{"formula": "Sc6ZrS8", "sg": "Fm-3m, cubic", "xc": "MVS", "average DOS within approximately ±0.4 eV of the Fermi level [states/eV per atom]": 0.475}
{"formula": "La6In2CO", "sg": "Fm-3m, cubic", "xc": "HSE12", "average DOS within approximately ±0.4 eV of the Fermi level [states/eV per atom]": 0.362}
{"formula": "Nb5Si3", "sg": "Fmmm", "xc": "DFT-r2SCAN", "average DOS within approximately ±0.4 eV of the Fermi level [states/eV per atom]": 0.378}
{"formula": "RuRh2Pt6", "sg": "C2/m", "xc": "r2SCAN+D3(BJ)-ATM+SOC", "average DOS within approximately ±0.4 eV of the Fermi level [states/eV per atom]": 1.374}
{"formula": "L12 Fe3Ga", "measured": "Fe3Ga (Fm-3m): ordered moment = 2.5 μB (for Fe)", "xc": "DFT-r2SCAN", "average DOS within approximately ±0.4 eV of the Fermi level [states/eV per atom]": 0.453, "spin polarization ratio near the Fermi energy [%]": -44.77, "largest single-site spin moment (m_max) [μB]": 2.586}
{"formula": "Ca2Mg3Ga", "sg": "R-3m, rhombohedral", "xc": "DFT-r2SCAN", "average DOS within approximately ±0.4 eV of the Fermi level [states/eV per atom]": 0.566}
{"formula": "Ta5Ru", "sg": "P4/mmm", "xc": "DFT-PBEsol", "average DOS within approximately ±0.4 eV of the Fermi level [states/eV per atom]": 0.760}
{"formula": "La3Pt4Zn4", "sg": "C2/m, monoclinic", "case": "Ni incorporated on the Zn sublattice (Ni_Zn), 1/12 substitution", "xc": "DFT-HSE06", "average DOS within approximately ±0.4 eV of the Fermi level [states/eV per atom]": 0.424}
{"formula": "Pd3Au2AgSn6", "sg": "C2/m", "case": "Ga substituting for Sn (next to 2 Ag, 1 Au and 3 Pd), 1 in 18", "xc": "DFT-HSE06", "average DOS within approximately ±0.4 eV of the Fermi level [states/eV per atom]": 0.283}
{"formula": "HfNb4WC4", "sg": "P-1, triclinic", "case": "neutral C vacancy (V_C) (next to 1 Hf, 3 Nb and 2 W), 30-atom host supercell", "xc": "DFT-r2SCAN", "average DOS within approximately ±0.4 eV of the Fermi level [states/eV per atom]": 0.371}
{"formula": "Nb2Mo2O9N", "sg": "P1", "case": "middle pair", "xc": "MS-B86bl", "average DOS within approximately ±0.4 eV of the Fermi level [states/eV per atom]": 0.195}
{"formula": "Fe3Co2Ni7", "sg": "Pm, monoclinic", "case": "Zn incorporated on the Ni sublattice (Zn_Ni) (site 3 of 4), 1/14 substitution", "xc": "DFT-r2SCAN", "average DOS within approximately ±0.4 eV of the Fermi level [states/eV per atom]": 0.585, "spin polarization ratio near the Fermi energy [%]": -50.16, "net spin magnetic moment per cell [μB]": 32.86, "largest single-site spin moment (m_max) [μB]": 3.051}
{"formula": "ScZr2Fe", "sg": "P4mm", "case": "neutral Zr vacancy (14-fold site), 32-atom cell", "xc": "DFT-HSE06", "average DOS within approximately ±0.4 eV of the Fermi level [states/eV per atom]": 0.612}
{"formula": "CuZnCr4S8", "sg": "I-4m2", "case": "neutral S vacancy (next to 3 Cr and 1 Cu), 28-atom cell", "xc": "DFT-r2SCAN", "average DOS within approximately ±0.4 eV of the Fermi level [states/eV per atom]": 0.206, "spin polarization ratio near the Fermi energy [%]": 85.81, "net spin magnetic moment per cell [μB]": 24, "largest single-site spin moment (m_max) [μB]": 2.962}
{"formula": "TaV3Ga2C2", "sg": "P3m1, trigonal", "case": "Fe incorporated on the vanadium sublattice (Fe_V) (site 1 of 3), 16.7% Fe-doped", "xc": "DFT (LDA)", "average DOS within approximately ±0.4 eV of the Fermi level [states/eV per atom]": 0.569, "spin polarization ratio near the Fermi energy [%]": -11.81, "largest single-site spin moment (m_max) [μB]": 1.482}
{"formula": "Ca5In", "sg": "P4/mmm, tetragonal", "case": "neutral In self-interstitial (In_i), 24-atom host supercell", "xc": "HISS", "average DOS within approximately ±0.4 eV of the Fermi level [states/eV per atom]": 0.670}
{"formula": "Ni6ZnSn", "sg": "P-6m2, hexagonal", "xc": "DFT-PBEsol", "average DOS within approximately ±0.4 eV of the Fermi level [states/eV per atom]": 1.134, "spin polarization ratio near the Fermi energy [%]": -18.06, "largest single-site spin moment (m_max) [μB]": 0.179}
{"formula": "Mg7YZn5", "sg": "Cm, monoclinic", "case": "neutral Zn on the Mg site (Zn_Mg) (next to 7 Mg, 1 Y and 6 Zn), 26-atom host supercell", "xc": "rev-vdW-DF2", "average DOS within approximately ±0.4 eV of the Fermi level [states/eV per atom]": 0.317}
{"formula": "Ti3WSi8", "sg": "C222, orthorhombic", "case": "neutral Ti vacancy (V_Ti) (site 1 of 2), 24-atom host supercell", "xc": "DFT-PBEsol", "average DOS within approximately ±0.4 eV of the Fermi level [states/eV per atom]": 0.326}
{"formula": "MoSi2C3", "sg": "P63mc", "case": "neutral C vacancy (next to 4 Si), 48-atom cell", "xc": "DFT-PBEsol", "average DOS within approximately ±0.4 eV of the Fermi level [states/eV per atom]": 0.333}
{"formula": "NiCu3", "sg": "R-3m, rhombohedral", "xc": "WC", "average DOS within approximately ±0.4 eV of the Fermi level [states/eV per atom]": 0.708}
{"formula": "Ni2Cu13", "sg": "P-1, triclinic", "case": "neutral interstitial C (C_i), 30-atom host supercell", "xc": "DFT-HSE06", "average DOS within approximately ±0.4 eV of the Fermi level [states/eV per atom]": 0.261}
{"formula": "Ti6FeIn2", "sg": "P-62m", "case": "Zr substituting for Ti (13-fold site), 1 in 18", "xc": "r2SCAN-L", "average DOS within approximately ±0.4 eV of the Fermi level [states/eV per atom]": 1.201}
{"formula": "Sn4BiTe5", "sg": "R-3m, rhombohedral", "xc": "SOGGA11", "average DOS within approximately ±0.4 eV of the Fermi level [states/eV per atom]": 0.422}